Relaxed structures from a DFT study of Mo on Ti's site in BaTiO3 (P4mm)

They can include metastable forms and reference structures, such as a clean host or a free molecule. Learned potentials proposed many of the starting structures, and made any amorphous part.

A periodic cell (Ba26MoO78Ti25, charge +1, atomic moments summing to 0.9 μB), relaxed in r2SCAN:
130
Lattice="11.9159 3.972 0 0 11.9159 -4.1134 3.972 0 12.3402" pbc="T T T"
Ti 2.002 9.898 -2.162
Ti 5.96 9.923 -2.154
Ti 9.926 9.921 -2.158
Ti 9.976 13.891 -2.152
O 1.982 7.95 -2.011
O 5.957 7.949 -2.002
O 3.97 9.931 -2.004
O 7.94 9.941 -2
O 11.911 9.934 -2.005
O 1.983 11.89 -2.03
O 5.935 11.933 -1.991
O 9.922 11.927 -1.999
O 7.923 13.911 -2
O 11.908 13.902 -2.004
Ba 3.968 3.976 -0.038
Ba 7.939 3.972 -0.037
Ba 3.967 7.944 -0.03
Ba 7.931 7.944 -0.03
Ba 11.903 7.948 -0.034
Ba 3.982 11.89 0.002
Ba 7.945 11.902 -0.013
Ba 11.91 11.909 -0.025
O 1.982 1.986 0.102
O 5.937 1.988 0.144
O 1.982 5.974 0.107
O 5.954 5.952 0.129
O 9.944 5.955 0.144
O 1.982 9.926 0.118
O 5.957 9.924 0.128
O 9.925 9.921 0.124
O 9.923 13.897 0.118
Mo 1.983 1.984 2.034
Ti 6.049 1.984 1.978
Ti 1.955 5.981 1.954
Ti 5.898 5.96 1.966
Ti 9.83 5.952 1.982
Ti 1.98 9.935 1.959
Ti 5.948 9.927 1.97
Ti 9.914 9.928 1.964
Ti 9.923 13.896 1.96
O 3.871 1.987 2.145
O 1.985 3.999 2.085
O 5.935 3.962 2.125
O 9.947 3.979 2.127
O 7.961 5.946 2.114
O 3.975 5.956 2.111
O 12.015 5.957 2.147
O 1.984 7.943 2.11
O 5.959 7.931 2.118
O 9.949 7.925 2.125
O 3.971 9.924 2.115
O 7.945 9.916 2.117
O 11.915 9.928 2.11
O 5.955 11.912 2.113
O 9.927 11.909 2.113
O 11.914 13.898 2.111
Ba 11.903 3.949 4.118
Ba 3.978 3.993 4.12
Ba 7.937 3.971 4.111
Ba 3.964 7.95 4.097
Ba 7.931 7.95 4.103
Ba 11.897 7.966 4.117
Ba 3.97 11.916 4.09
Ba 7.936 11.915 4.09
Ba 11.91 11.919 4.091
O 1.985 1.985 4.204
O 5.946 1.983 4.225
O 5.956 5.957 4.232
O 9.937 5.956 4.224
O 5.954 9.926 4.236
O 9.928 9.932 4.235
O 13.898 9.934 4.23
O 9.925 13.9 4.229
O 13.896 13.904 4.233
Ti 5.954 1.985 6.073
Ti 5.946 5.966 6.077
Ti 9.918 5.958 6.073
Ti 13.896 5.96 6.092
Ti 5.948 9.933 6.085
Ti 9.92 9.933 6.075
Ti 13.891 9.932 6.07
Ti 9.922 13.898 6.065
Ti 13.894 13.902 6.07
O 3.965 1.982 6.215
O 7.941 1.982 6.22
O 5.954 3.967 6.224
O 9.931 3.971 6.223
O 13.9 3.97 6.219
O 3.971 5.957 6.225
O 7.949 5.955 6.22
O 11.924 5.955 6.215
O 5.956 7.937 6.223
O 9.932 7.941 6.226
O 13.9 7.943 6.219
O 3.967 9.931 6.226
O 7.946 9.93 6.226
O 11.915 9.931 6.226
O 5.954 11.912 6.219
O 9.928 11.918 6.229
O 13.899 11.919 6.226
O 11.911 13.904 6.231
Ba 3.972 3.969 8.201
Ba 7.937 3.967 8.198
Ba 11.909 3.97 8.202
Ba 3.969 7.937 8.197
Ba 7.942 7.939 8.197
Ba 11.91 7.945 8.202
Ba 3.965 11.911 8.191
Ba 7.946 11.908 8.194
Ba 11.921 11.912 8.196
O 5.952 1.984 8.347
O 5.956 5.958 8.342
O 9.932 5.957 8.343
O 13.898 5.958 8.326
O 5.954 9.915 8.33
O 9.928 9.936 8.349
O 13.896 9.93 8.346
O 13.899 13.909 8.355
Ti 5.951 1.98 10.189
Ti 5.953 5.941 10.187
Ti 9.922 5.953 10.18
Ti 13.894 5.954 10.174
O 3.966 1.989 10.339
O 7.941 1.988 10.341
O 5.954 3.981 10.33
O 9.927 3.974 10.339
O 13.898 3.978 10.337
O 7.947 5.961 10.335
O 11.919 5.96 10.341
O 13.896 7.946 10.336

A periodic cell (Ba26MoO78Ti25, charge +2), relaxed in r2SCAN with forces of up to 0.15 eV/Å left:
130
Lattice="11.9159 3.972 0 0 11.9159 -4.1134 3.972 0 12.3402" pbc="T T T"
Ti 2.022 9.835 -2.111
Ti 5.979 9.925 -2.126
Ti 9.932 9.924 -2.138
Ti 9.993 13.893 -2.124
O 1.987 7.964 -1.972
O 5.957 7.954 -1.976
O 7.944 9.937 -1.981
O 11.926 9.933 -1.979
O 3.954 9.95 -1.967
O 5.943 11.926 -1.965
O 9.933 11.918 -1.978
O 7.931 13.903 -1.978
O 11.913 13.916 -1.969
O 1.983 11.995 -1.944
Ba 4 3.986 -0.011
Ba 7.945 3.971 -0.009
Ba 3.982 7.939 0.005
Ba 7.936 7.938 -0.005
Ba 11.885 7.958 -0.012
Ba 3.997 11.901 0.033
Ba 7.954 11.904 0.007
Ba 11.904 11.908 0.004
O 1.984 9.932 0.134
O 5.962 9.922 0.148
O 9.932 9.919 0.147
O 9.927 13.891 0.143
O 1.986 1.987 0.206
O 5.944 1.986 0.164
O 1.99 5.937 0.16
O 5.96 5.953 0.153
O 9.95 5.953 0.163
Mo 1.988 1.984 2.036
Ti 6.06 1.983 2.004
Ti 9.838 5.948 2.001
Ti 1.95 6.041 1.998
Ti 5.902 5.952 1.995
Ti 5.952 9.921 1.987
Ti 9.906 9.916 1.986
Ti 1.983 9.98 1.98
Ti 9.93 13.889 1.984
O 9.945 3.975 2.148
O 3.982 5.935 2.146
O 7.967 5.947 2.138
O 1.989 7.914 2.131
O 5.961 7.931 2.143
O 9.951 7.927 2.146
O 3.97 9.916 2.134
O 7.954 9.913 2.136
O 11.94 9.903 2.141
O 5.96 11.903 2.133
O 9.937 11.898 2.137
O 7.944 13.889 2.129
O 11.922 13.886 2.132
O 13.905 15.866 2.126
O 3.89 1.984 2.166
O 1.992 3.89 2.167
O 5.95 3.96 2.151
O 11.999 5.956 2.164
Ba 3.994 3.987 4.15
Ba 7.948 3.967 4.13
Ba 11.893 3.958 4.15
Ba 7.937 7.943 4.123
Ba 3.976 7.951 4.121
Ba 11.889 7.961 4.147
Ba 3.969 11.905 4.107
Ba 7.951 11.901 4.108
Ba 11.902 11.921 4.118
O 1.987 1.984 4.218
O 5.954 1.98 4.245
O 5.966 5.958 4.263
O 9.94 5.953 4.256
O 5.961 9.931 4.267
O 9.931 9.927 4.263
O 13.908 9.918 4.251
O 9.925 13.894 4.264
O 13.9 13.896 4.254
Ti 5.965 1.977 6.09
Ti 5.948 5.949 6.104
Ti 9.914 5.952 6.104
Ti 13.896 5.994 6.122
Ti 5.953 9.912 6.102
Ti 9.92 9.925 6.102
Ti 13.889 9.957 6.096
Ti 9.934 13.891 6.101
Ti 13.899 13.909 6.092
O 3.968 1.973 6.238
O 5.965 3.965 6.246
O 9.937 3.961 6.25
O 11.942 5.948 6.242
O 3.983 5.954 6.249
O 7.96 5.955 6.249
O 13.911 7.92 6.239
O 11.931 9.926 6.248
O 13.906 11.908 6.243
O 9.939 7.94 6.252
O 5.965 7.95 6.261
O 3.974 9.93 6.252
O 7.949 9.932 6.256
O 5.96 11.935 6.261
O 9.931 11.917 6.256
O 11.914 13.899 6.254
Ba 3.97 3.967 8.218
Ba 7.957 3.963 8.219
Ba 11.91 3.968 8.228
Ba 3.977 7.931 8.222
Ba 7.955 7.93 8.226
Ba 11.912 7.941 8.228
Ba 7.975 11.891 8.22
Ba 11.923 11.912 8.225
Ba 15.867 15.866 8.212
O 5.959 1.979 8.343
O 5.965 5.948 8.375
O 9.938 5.954 8.369
O 13.91 5.952 8.355
O 5.958 9.949 8.393
O 9.931 9.932 8.376
O 13.907 9.924 8.364
O 13.907 13.901 8.375
Ti 5.96 1.949 10.158
Ti 5.955 5.894 10.21
Ti 9.924 5.948 10.209
Ti 13.896 5.956 10.203
O 3.987 1.989 10.367
O 7.929 1.989 10.374
O 5.961 3.977 10.37
O 9.933 3.976 10.365
O 13.906 3.971 10.358
O 7.95 5.962 10.366
O 11.931 5.96 10.362
O 13.907 7.946 10.356

A periodic cell (Ba12MoO36Ti11, charge +2), relaxed in HSE06 with forces of up to 0.13 eV/Å left:
60
Lattice="-3.972 -7.944 -4.1134 3.972 -7.944 4.1134 -7.944 3.972 4.1134" pbc="T T T"
Ti -6.075 -5.968 -2.175
O -1.976 -11.895 -2.009
O -3.96 -9.917 -2.007
O -5.937 -7.939 -2.002
O -1.978 -7.848 -1.967
O -7.91 -5.959 -2.015
O -3.856 -5.956 -1.97
O -1.974 -4.062 -1.969
Ba -7.927 -3.985 -0.058
Ba -3.995 -7.955 -0.016
Ba -3.99 -3.958 -0.021
O -1.963 -13.9 0.147
O -5.967 -9.933 0.11
O -1.986 -9.932 0.131
O -5.96 -5.955 0.138
O -1.98 -5.956 0.101
O -1.971 -1.981 0.128
O -9.92 -5.935 0.165
O -5.981 -1.98 0.159
Ti -5.991 -9.941 1.884
Ti -2.03 -9.948 1.925
Ti -9.926 -6.049 1.948
Ti -5.985 -5.964 1.93
Ti -2.013 -5.963 1.93
Ti -5.859 -1.985 1.945
Ti -1.938 -1.984 1.922
Mo -9.926 -1.985 1.983
O -5.955 -11.91 2.114
O -1.964 -11.917 2.115
O -7.933 -9.929 2.112
O -3.963 -9.933 2.102
O 0.036 -9.941 2.114
O 1.997 -7.958 2.105
O -5.956 -7.946 2.11
O -1.971 -7.934 2.098
O -3.946 -5.956 2.09
O 0.032 -5.957 2.102
O -7.945 -5.949 2.116
O -5.968 -3.963 2.119
O -1.972 -3.966 2.094
O -8.036 -1.987 2.145
O -3.989 -1.982 2.09
O -5.965 0.002 2.123
Ba -3.955 -7.925 4.037
Ba -3.974 -3.98 4.045
Ba -7.964 -7.929 4.068
Ba -0.025 -7.935 4.06
Ba -7.943 -3.984 4.087
Ba -0.027 -3.988 4.066
Ba -7.935 0.002 4.086
Ba -3.972 -0.004 4.06
O -1.996 -5.958 4.247
O -5.951 -9.928 4.3
O -5.95 -5.98 4.277
O -5.955 -1.985 4.255
Ti -2.069 -5.963 6.042
Ti -5.978 -1.995 6.041
Ti -6.006 -5.876 6.062
O -3.955 -5.967 6.229
Ba -3.989 -3.981 8.175

A periodic cell (Ba12MoO36Ti11, net moment 2 μB), relaxed in HSE06 with forces of up to 0.13 eV/Å left:
60
Lattice="-3.972 -7.944 -4.1134 3.972 -7.944 4.1134 -7.944 3.972 4.1134" pbc="T T T"
Ti -5.998 -5.962 -2.161
O -1.984 -11.933 -1.993
O -3.986 -9.955 -2.012
O -5.963 -7.951 -1.992
O -1.986 -8.044 -2.018
O -7.926 -5.955 -2.008
O -3.98 -5.962 -1.967
Ba -3.991 -7.965 -0.024
Ba -7.958 -3.971 -0.042
Ba -3.988 -3.956 -0.028
O -5.957 -9.934 0.141
O -1.988 -9.942 0.136
O -9.927 -5.983 0.119
O -5.957 -5.954 0.137
O -1.984 -5.957 0.088
O -5.968 -1.979 0.147
O -1.985 -1.972 0.132
O -1.977 -13.901 0.154
Ti -5.96 -9.938 1.944
Ti -1.988 -9.942 1.934
Ti -9.936 -5.959 1.931
Ti -5.984 -5.963 1.94
Ti -5.935 -1.992 1.946
Ti -1.973 -1.987 1.933
Ti -2.003 -5.967 1.951
Mo -9.932 -1.987 2.043
O -5.944 -11.921 2.104
O -1.987 -11.905 2.124
O 1.99 -11.816 2.095
O -7.934 -9.931 2.112
O -3.971 -9.929 2.113
O -0.012 -9.905 2.105
O -5.942 -7.939 2.11
O -1.991 -7.934 2.1
O 1.988 -7.92 2.118
O -7.922 -5.982 2.106
O -3.943 -5.958 2.093
O -0.01 -5.956 2.094
O -5.949 -3.972 2.108
O -1.994 -3.97 2.098
O -7.926 -1.982 2.146
O -3.983 -1.986 2.106
O -5.949 0.018 2.104
Ba -7.94 -7.952 4.072
Ba -3.982 -7.947 4.067
Ba -0.004 -7.94 4.066
Ba -7.935 -3.99 4.086
Ba -3.971 -3.972 4.071
Ba -0.007 -3.978 4.07
Ba -7.932 0.017 4.086
Ba -3.974 -0.003 4.075
O -5.955 -9.932 4.241
O -1.982 -5.958 4.222
O -5.953 -5.93 4.233
O -5.954 -1.982 4.243
Ti -5.97 -5.961 6.046
Ti -2.016 -5.966 6.045
Ti -5.959 -1.988 6.048
O -3.948 -5.934 6.211
Ba -3.967 -3.966 8.185

A periodic cell (Ba12MoO36Ti11, charge -1, net moment 3 μB), relaxed in HSE06 with forces of up to 0.16 eV/Å left:
60
Lattice="-3.972 -7.944 -4.1134 3.972 -7.944 4.1134 -7.944 3.972 4.1134" pbc="T T T"
Ti -5.955 -5.962 -2.169
Mo -1.989 -5.959 -2.052
O -1.99 -11.935 -1.992
O -3.984 -9.952 -2.001
O -5.972 -7.953 -1.992
O -1.988 -8.041 -2.013
O -7.959 -5.951 -1.997
O -4.069 -5.955 -2.01
Ba -4.003 -7.974 -0.02
Ba -7.965 -3.964 -0.045
Ba -3.986 -3.958 -0.026
O -2.011 -13.899 0.133
O -1.978 -9.937 0.133
O -9.933 -5.985 0.13
O -1.992 -5.96 0.107
O -5.969 -5.948 0.138
O -5.932 -1.983 0.115
O -1.983 -1.979 0.143
O -5.954 -9.929 0.167
Ti -1.986 -9.941 1.943
Ti -9.935 -5.953 1.949
Ti -5.969 -5.962 1.946
Ti -1.996 -5.967 1.945
Ti -5.973 -1.991 1.936
Ti -5.959 -9.94 2.036
Ti -1.999 -1.987 1.955
O -5.95 -11.929 2.101
O -1.998 -11.896 2.118
O 1.99 -11.819 2.098
O -7.961 -9.928 2.104
O -3.95 -9.919 2.096
O -0.001 -9.909 2.1
O -5.947 -7.921 2.103
O -1.989 -7.932 2.102
O 1.987 -7.924 2.12
O -7.927 -5.973 2.113
O -3.959 -5.962 2.1
O -0.014 -5.961 2.095
O -5.937 -3.973 2.105
O -1.991 -3.98 2.105
O -7.85 -1.987 2.089
O -3.954 -1.995 2.112
O -5.94 0.009 2.104
O -5.957 -9.93 4.093
Ba -7.935 -7.959 4.069
Ba -3.985 -7.953 4.07
Ba 0.002 -7.939 4.073
Ba -7.929 -3.986 4.085
Ba -3.956 -3.96 4.081
Ba -0.016 -3.968 4.078
Ba -7.931 0.015 4.088
Ba -3.966 -0.015 4.078
O -1.985 -5.965 4.229
O -5.952 -5.929 4.236
O -5.959 -1.984 4.247
Ti -1.981 -5.968 6.049
Ti -5.953 -5.963 6.057
Ti -5.959 -1.985 6.054
O -3.952 -5.942 6.223
Ba -3.965 -3.96 8.186

A periodic cell (Ba12MoO36Ti11, charge +1, net moment 1 μB), relaxed in HSE06 with forces of up to 0.19 eV/Å left:
60
Lattice="-3.972 -7.944 -4.1134 3.972 -7.944 4.1134 -7.944 3.972 4.1134" pbc="T T T"
Ti -6.079 -5.968 -2.153
O -1.979 -11.914 -2.005
O -3.969 -9.938 -2.008
O -1.979 -7.982 -2.026
O -5.932 -7.933 -1.978
O -7.913 -5.965 -2.009
O -3.843 -5.959 -1.956
O -1.973 -3.934 -2.027
Ba -3.988 -7.969 -0.011
Ba -7.954 -3.965 -0.043
Ba -3.981 -3.954 -0.022
O -5.956 -9.933 0.142
O -1.984 -9.941 0.145
O -9.925 -5.977 0.126
O -1.98 -5.955 0.102
O -5.951 -5.947 0.13
O -1.977 -1.973 0.149
O -1.963 -13.903 0.165
O -5.973 -1.978 0.158
Ti -2.029 -9.952 1.933
Ti -5.999 -9.945 1.94
Ti -9.918 -5.983 1.921
Ti -5.978 -5.965 1.928
Ti -2.015 -5.974 1.936
Ti -1.929 -1.992 1.935
Mo -9.931 -1.988 2.007
Ti -5.855 -1.982 1.95
O -5.946 -11.929 2.104
O -1.955 -11.924 2.13
O -7.928 -9.928 2.102
O -3.948 -9.937 2.107
O 0.025 -9.919 2.111
O -5.943 -7.928 2.099
O -1.979 -7.932 2.101
O 1.996 -7.936 2.108
O -7.933 -5.967 2.1
O 0.012 -5.953 2.104
O -3.95 -5.946 2.094
O -1.983 -3.96 2.104
O -5.972 -3.947 2.113
O -3.989 -1.976 2.103
O -5.974 -0.007 2.119
O -8.052 -1.986 2.151
Ba -7.955 -7.95 4.064
Ba -3.981 -7.945 4.053
Ba -0.009 -7.938 4.054
Ba -7.947 -3.997 4.088
Ba -3.973 -3.975 4.066
Ba -0.015 -3.979 4.067
Ba -7.941 0.016 4.09
Ba -3.972 -0.006 4.083
O -5.953 -9.931 4.213
O -1.988 -5.964 4.236
O -5.958 -5.937 4.237
O -5.965 -1.983 4.24
Ti -2.071 -5.962 6.04
Ti -6.011 -5.944 6.035
Ti -5.992 -1.994 6.035
O -3.948 -5.947 6.215
Ba -3.979 -3.963 8.179

A periodic cell (Ba12MoO36Ti11, charge -2), relaxed in HSE06 with forces of up to 0.16 eV/Å left:
60
Lattice="-3.972 -7.944 -4.1134 3.972 -7.944 4.1134 -7.944 3.972 4.1134" pbc="T T T"
Ti -5.912 -5.961 -2.162
O -1.988 -7.989 -2.057
O -1.996 -11.928 -2.019
O -3.971 -9.928 -2.008
O -5.969 -7.923 -2.018
O -4.057 -5.95 -2.023
Mo -1.983 -5.956 -2.039
O -7.994 -5.948 -1.998
Ba -4.011 -7.979 -0.016
Ba -7.948 -3.971 -0.038
Ba -3.981 -3.951 -0.017
O -2.018 -13.895 0.109
O -5.964 -9.927 0.053
O -1.973 -9.935 0.11
O -9.938 -5.974 0.094
O -2.004 -5.961 0.106
O -5.983 -5.934 0.13
O -5.94 -1.979 0.065
O -1.979 -1.975 0.128
Ti -1.975 -5.967 1.923
Ti -5.996 -1.981 1.926
Ti -1.98 -9.935 1.953
Ti -5.941 -5.958 1.964
Ti -9.925 -5.936 1.953
Ti -2.002 -1.994 2.004
O -2.005 -11.902 2.101
Ti -5.938 -9.937 2.111
O -3.954 -9.925 2.073
O 0.003 -9.928 2.094
O -5.956 -7.914 2.075
O -1.99 -7.949 2.083
O 1.98 -7.927 2.092
O -7.956 -5.955 2.111
O -3.985 -5.961 2.103
O -0.019 -5.961 2.096
O -5.937 -3.959 2.092
O -1.984 -3.977 2.077
O -7.861 -1.989 2.057
O -3.945 -1.988 2.096
O -5.946 -0.012 2.091
O -5.962 -9.929 4
Ba -7.937 -7.952 4.071
Ba -3.975 -7.944 4.075
Ba 0.014 -7.944 4.078
Ba -7.923 -3.981 4.079
Ba -0.017 -3.957 4.079
Ba -3.946 -3.95 4.084
Ba -7.93 0.024 4.087
Ba -3.947 -0.015 4.083
O -2.003 -5.976 4.239
O -5.963 -5.938 4.198
O -5.971 -1.981 4.232
Ti -5.949 -5.974 6.069
Ti -1.957 -5.959 6.065
Ti -5.943 -1.98 6.054
O -5.956 -7.894 6.168
O -3.987 -5.957 6.225
O -1.994 -3.986 6.184
O -4.013 -1.982 6.202
Ba -3.969 -3.974 8.19

A periodic cell (Ba12MoO36Ti11, charge -2, net moment 2 μB), relaxed in HSE06 with forces of up to 0.12 eV/Å left:
60
Lattice="-3.972 -7.944 -4.1134 3.972 -7.944 4.1134 -7.944 3.972 4.1134" pbc="T T T"
Ti -5.948 -5.961 -2.178
Mo -1.993 -5.959 -2.061
O -2.013 -11.923 -2.002
O -3.971 -9.943 -2.008
O -1.995 -8.037 -2.034
O -5.969 -7.939 -1.999
O -7.956 -5.976 -2.008
O -4.068 -5.964 -2.029
Ba -7.952 -3.964 -0.05
Ba -4 -7.975 -0.03
Ba -3.978 -3.945 -0.029
O -2.021 -13.9 0.119
O -5.953 -9.929 0.067
O -1.963 -9.934 0.112
O -9.933 -5.989 0.112
O -1.992 -5.956 0.094
O -5.967 -5.928 0.113
O -5.927 -1.98 0.106
O -1.982 -1.976 0.149
Ti -1.999 -9.947 1.931
Ti -9.926 -5.951 1.937
Ti -5.95 -5.972 1.933
Ti -1.972 -5.971 1.947
Ti -5.977 -1.982 1.935
Ti -5.951 -9.93 2.046
Ti -1.998 -1.987 2
O -1.986 -11.915 2.099
O 1.975 -11.823 2.082
O -3.871 -9.919 2.085
O 0.003 -9.912 2.102
O -1.977 -7.916 2.086
O 1.956 -7.93 2.11
O -5.947 -7.838 2.09
O -7.952 -5.953 2.095
O -3.961 -5.936 2.091
O -0.048 -5.948 2.093
O -1.988 -3.975 2.1
O -5.937 -3.948 2.107
O -7.859 -1.983 2.071
O -3.952 -1.988 2.11
O -5.945 -0.014 2.107
O -5.962 -9.93 4.063
Ba 0.006 -7.951 4.067
Ba -7.937 -7.943 4.06
Ba -3.976 -7.944 4.063
Ba -7.924 -3.988 4.075
Ba -3.956 -3.96 4.074
Ba -0.015 -3.961 4.066
Ba -7.937 0.028 4.082
Ba -3.961 -0.012 4.072
O -1.992 -5.98 4.213
O -5.959 -5.923 4.222
O -5.978 -1.981 4.228
Ti -5.95 -5.961 6.048
Ti -1.966 -5.941 6.046
Ti -5.926 -1.979 6.048
O -3.991 -5.96 6.213
O -1.985 -4.076 6.2
O -4.075 -1.986 6.205
Ba -3.978 -3.979 8.18

A periodic cell (Ba12MoO36Ti11, charge -4), relaxed in HSE06 with forces of up to 0.21 eV/Å left:
60
Lattice="-3.972 -7.944 -4.1134 3.972 -7.944 4.1134 -7.944 3.972 4.1134" pbc="T T T"
Ti -5.881 -5.951 -2.078
O -1.983 -11.955 -2.016
O -3.975 -9.937 -2.016
O -1.977 -8.013 -2.036
O -5.963 -7.933 -2.013
Mo -1.975 -5.952 -2.018
O -7.995 -5.941 -1.981
O -4.047 -5.944 -2.011
Ba -3.974 -11.912 0.004
Ba -3.993 -7.961 0.011
Ba -7.927 -7.948 0.012
Ba -7.945 -3.979 0.011
Ba -3.965 -3.955 0.019
Ba -0.008 -0.003 0.005
O -2.001 -13.887 0.097
O -1.975 -9.934 0.088
O -9.934 -5.966 0.077
O -1.989 -5.963 0.109
O -5.968 -5.94 0.099
O -5.941 -1.979 0.052
O -1.977 -1.971 0.076
Ti -1.983 -5.958 1.948
Ti -1.963 -9.925 2.024
Ti -5.956 -5.953 2.047
Ti -9.927 -5.903 2.034
Ti -6.013 -1.98 1.991
O -5.952 -11.905 2.092
O -1.998 -11.892 2.116
O 2.001 -11.836 2.079
O -7.952 -9.919 2.1
O -3.965 -9.918 2.081
O -0.015 -9.917 2.093
O -5.939 -7.929 2.082
O -1.993 -7.946 2.095
O 1.992 -7.894 2.095
O -7.921 -5.966 2.116
O -3.967 -5.962 2.103
O -0.01 -5.96 2.109
O -5.932 -3.972 2.091
O -1.984 -3.982 2.083
O -7.85 -1.985 2.075
O -3.928 -1.992 2.089
Ti -1.997 -1.983 2.082
O -5.941 -0.001 2.102
Ti -5.933 -9.931 2.181
O -5.951 -9.92 4.047
Ba -7.943 -7.945 4.113
Ba -3.965 -7.925 4.125
Ba 0.028 -7.929 4.122
Ba -7.914 -3.982 4.125
Ba -3.949 -3.958 4.13
O -1.977 -1.98 4.088
Ba -7.921 0.034 4.134
O -5.957 -5.94 4.16
O -5.96 -1.983 4.215
O -1.993 -5.965 4.259
Ti -1.954 -5.957 6.135
Ti -5.94 -1.978 6.121
Ti -5.934 -6.002 6.17
O -3.962 -5.94 6.239

A periodic cell (Ba12MoO36Ti11, charge -4), relaxed in HSE06 with forces of up to 0.16 eV/Å left:
60
Lattice="-3.972 -7.944 -4.1134 3.972 -7.944 4.1134 -7.944 3.972 4.1134" pbc="T T T"
Ba -3.966 -7.931 -4.106
Ti -5.951 -5.946 -2.082
O -2.003 -11.928 -1.983
O -3.951 -9.94 -2.021
O -5.971 -7.953 -2.014
O -1.976 -8.034 -1.993
O -4.065 -5.964 -1.992
Mo -1.982 -5.957 -2.02
O -7.941 -5.932 -1.99
O -1.972 -3.892 -2.01
Ba -3.961 -11.887 0.015
Ba 0.014 -11.9 0.014
Ba -4 -7.971 0.036
Ba 0.022 -7.98 0.022
Ba -7.913 -7.92 0.003
Ba -7.925 -3.96 0
Ba -3.993 -3.948 0.023
Ba 0.012 -3.934 0.011
O -2.013 -13.902 0.137
O -1.967 -9.935 0.073
O -9.915 -5.964 0.137
O -5.965 -5.97 0.065
O -1.976 -5.951 0.126
O -1.975 -1.97 0.128
Ti -1.962 -5.965 2.001
Ti -9.93 -5.94 2.029
Ti -5.956 -1.972 2.036
O -5.933 -11.909 2.081
O -1.987 -11.925 2.097
Ti -5.944 -9.93 2.091
O -3.891 -9.912 2.069
Ti -1.976 -9.927 2.075
O -0.062 -9.913 2.078
Ti 1.992 -9.921 2.091
O -5.95 -7.95 2.06
O -1.976 -7.902 2.09
O 1.97 -7.912 2.111
O -7.937 -5.991 2.096
O -3.942 -5.968 2.092
Ti -5.953 -5.932 2.087
O -0.029 -5.944 2.118
O -5.942 -4.047 2.064
O -1.988 -3.974 2.088
O -7.859 -1.979 2.114
O -3.964 -1.994 2.097
Ti -1.997 -1.982 2.085
O -5.923 0.091 2.081
O -1.985 -1.993 4.04
O -5.956 -9.932 4.149
O -1.972 -9.918 4.086
Ba -3.982 -7.96 4.113
Ba 0.012 -7.951 4.12
O -5.94 -5.956 4.052
Ba -3.957 -3.968 4.114
O -1.968 -5.938 4.177
O -5.968 -1.972 4.25
Ti -1.995 -5.972 6.086
Ti -5.919 -1.972 6.096
O -3.873 -5.911 6.21
O -4.063 -1.981 6.228

A periodic cell (Ba12MoO36Ti11, charge -3, net moment 1 μB), relaxed in HSE06 with forces of up to 0.22 eV/Å left:
60
Lattice="-3.972 -7.944 -4.1134 3.972 -7.944 4.1134 -7.944 3.972 4.1134" pbc="T T T"
Ti -5.942 -5.95 -2.063
Ti -1.982 -9.909 -2.05
O -1.987 -8.024 -2.044
O -7.971 -5.95 -2.02
O -4.051 -5.955 -2.035
O -1.974 -9.933 -0.072
O -5.969 -5.947 -0.061
Ba -4.011 -7.971 -0.007
Ba -7.964 -4.009 -0.033
Ba -3.986 -3.957 -0.016
O -2.015 -13.901 0.137
O -9.937 -5.983 0.099
O -1.985 -5.955 0.088
O -1.986 -1.99 0.137
O -5.942 -1.949 0.073
Ti -1.977 -5.952 1.948
Ti -5.965 -2.003 1.928
Ti -1.978 -9.929 2.029
O -5.975 -8.031 2.046
Ti -5.959 -5.95 2.018
Ti -1.99 -1.97 2.011
O -1.991 -11.887 2.075
O 2 -11.824 2.083
Ti -5.907 -9.897 2.06
O -4.045 -9.941 2.054
O 0.083 -9.9 2.064
O -1.997 -7.923 2.069
O 1.984 -7.924 2.114
O -7.929 -5.971 2.076
O -3.952 -5.968 2.076
O -0.041 -5.966 2.094
O -2.003 -4.002 2.087
O 1.97 -4.009 2.102
O -5.93 -3.877 2.06
Mo -9.927 -1.981 2.051
O -7.856 -1.964 2.072
O -3.966 -1.973 2.092
O -0.03 -2.008 2.09
O -5.943 0.017 2.097
O -1.996 -0.028 2.092
O -5.969 -9.937 4.061
Ba -7.968 -7.966 4.085
Ba -3.973 -7.935 4.09
Ba 0.026 -7.912 4.098
Ba -7.931 -3.982 4.093
Ba -0.003 -3.973 4.1
Ba -3.939 -3.949 4.091
Ba -7.91 0.046 4.098
Ba -3.965 0.016 4.088
O -2 -5.973 4.219
O -5.931 -5.93 4.208
O -5.971 -1.988 4.241
O -2.011 -2.017 4.15
Ti -5.982 -5.961 6.059
Ti -1.99 -5.954 6.088
Ti -5.923 -1.983 6.07
O -3.949 -5.945 6.218
O -2.001 -4.005 6.197
O -4.036 -2 6.203
Ba -3.968 -3.975 8.199
